First-principles data

The (001) face of RbBSe3 (space group #14) (11.9 Å film) was studied in HSE06@PBE, where its ionization energy equals 5.30 eV.

Within PBE0@PBE, the (10-10) face of hexagonal BaCl2 (13.8 Å film) is found to have a theoretical smallest direct gap of 6.849 eV.

As measured, the (001) surface of Fe (Im-3m) has a work function of 4.4 eV ((001) face, approximate value). The (001) face of bcc Fe (4.2 Å film) was studied in DFT (PBEsol), where its work function equals 3.94 eV.

Within r2SCAN+D3(BJ), the (101) surface of Th2Cu (space group I4/mcm) (11.1 Å film) (remark: doubtful: it includes the strain energy of another functional's geometry) is found to have a surface energy of 1.54 J/m².

The (001) surface of scheelite-type PbWO4 (space group I41/a) (14.9 Å film) was studied in rev-vdW-DF2, where its ionization energy equals 7.28 eV.

HgMgZnSe3 (space group P1) was studied in MACE-MPA-0 (machine-learned potential), where its energy of mixing from HgZn2Se3 and HgMg2Se3 in the Imm2 structure equals 5.307 meV/atom.

Within PBE+D3(BJ), Hf2ZrS6 (space group #12) (remark: doubtful) is found to have an electron effective mass of 0.58 electron masses.

Within DFT (PBEsol), the (010) surface of Ni2Si (space group Pnma) (5.6 Å film) is found to have a density of states within about 0.2 eV of the Fermi level of 0.612 states/eV per atom.

In experiments on PtGa2 (Fm-3m), the band gap is 0 eV (CaF2 type, a metal, no gap). fluorite-type PtGa2 (space group Fm-3m) was studied in DFT (LDA), where its theoretical band gap equals 0.00 eV.

Within DFT (PBE), Cs6OBrCl3 (space group R-3c) (remark: doubtful: it includes the strain energy of another functional's geometry) is found to have a formation energy of -1.67 eV per atom.

Within DFT (PBE), MgO (space group #139) (under -1.2% of biaxial strain in the (001) plane) is found to have a lattice constant a of 2.967 Å and a lattice constant c of 4.282 Å.

Within PBE+D3(BJ), orthorhombic WTe2 is found to have a volume of 24.5 Å³ per atom.

Within HSE06@PBE, a neutral Ba-on-Sr antisite in BaSrF2I2 (space group #74) (24-atom cell) is found to have a theoretical widest gap near the Fermi level of 5.250 eV and a theoretical gap between filled and empty levels of 5.250 eV.

When bulk GeBi2Te4 (R-3m) is measured, the band gap is 0.18 eV. Within HSEsol, an isolated sheet of GeBi2Te4 (space group #166) (1 layer) is found to have a theoretical band gap of 1.35 eV.

Within DFT (PBE), a neutral native Ge interstitial in diamond-cubic Ge (space group #227) (32-atom cell) (remark: doubtful: the moment doesn't fit the electron count, so bands are partly filled on this k-mesh) is found to have a net spin moment of the cell of 0.630 μB and a largest spin moment on one atom of 0.027 μB.

Si12C10SnGe (space group Amm2) was studied in DFT (PBEsol), where its formation energy equals 0.01 eV per atom.

Within rSCAN, a Ni dopant on a Ga site (site 3 of 3) in In2Ga3Al2As7 (space group #1) (1 in 6) (remark: doubtful) is found to have a net spin moment of the cell of 0.222 μB and a largest spin moment on one atom of 0.157 μB.

Within PET-OMAD-S (machine-learned potential), a Cl dopant on a Se site in WMoSeTe3 (space group #156) (1 in 4) (remark: doubtful: it includes the strain energy of another functional's geometry) is found to have a substitution energy of 0.49 eV.

HfTi2N3 (space group #71) was studied in DFT (PBEsol), where its volume equals 10.1 Å³ per atom.

Au (space group #63) (under +0.8% of biaxial strain in the (11-20) plane) was studied in AM05 (remark: doubtful), where its density of states within about 0.4 eV of the Fermi level equals 0.291 states/eV per atom.

In the lab, InGaP2 (phase not stated) shows a band gap of 1.83 eV (p-type). Within HSE06@PBE, a neutral P-on-Ga antisite in CuAu-ordered InGaP2 (space group P-4m2) (32-atom cell) is found to have a theoretical widest gap near the Fermi level of 0.573 eV and a theoretical gap between filled and empty levels of 0.415 eV.

Experimentally, bulk Bi2SeTe2 (kawazulite, rhombohedral tetradymite-type, R-3m) has a band gap of 0.3 eV (single crystal, 295 K, infrared reflectance with Kramers-Kronig analysis). Within PBE+D3(BJ), an isolated sheet of Bi2SeTe2 (space group #160) (1 layer) is found to have a theoretical smallest direct gap of 1.306 eV.

Within rev-vdW-DF2, an isolated sheet of BaPbSn2F8 (space group #12) (1 layer) is found to have a mean distance to the nearest neighbour of 2.233 Å, a height between the outermost atoms of 6.466 Å, a lattice constant a of 4.360 Å and a lattice constant b of 7.599 Å.

Within DFT (PBE), the (001) face of CrNb2CN2 (space group #71) (18.4 Å film) is found to have a theoretical band gap of 0.00 eV.